First-principles data

compound & space group & experiment & theory & volume [Å³ per atom] \\
\hline
IrAlO4 & P-421m & - & PBEsol & 9.8 \\
NbCo2Sn & Fm-3m & volume = 14.56 Å³/atom (diffraction) & SCAN & 14.6 \\